Computed values

Task: estimate the PBE+D3(BJ) result for a two-dimensional crystal of monoclinic TiPtSTe3 (space group Pm) (2-layer stack).
Answer: mean nearest-neighbour (NN) spacing 2.546 Å, height difference Δz between the highest and lowest atoms 9.596 Å and average layer-to-layer distance 6.151 Å

Task: estimate the PBEsol result for orthorhombic GeSnSiN4 (space group I2_12_12_1).
Answer: volume 11.8 Å^3/atom

In experiments on ScNiSb (F-43m), the band gap is 0.38 eV (Arrhenius fit of resistivity).
Task: estimate the HSE06 result for half-Heusler ScNiSb.
Answer: computed widest band gap in the vicinity of the Fermi level 0.477 eV and computed highest occupied to lowest unoccupied eigenvalue gap 0.477 eV

Task: estimate the rev-vdW-DF2 result for a sheet of 2H-WSSe (space group P63mc) (2 layers) (remark: doubtful).
Answer: ionization potential 4.43 eV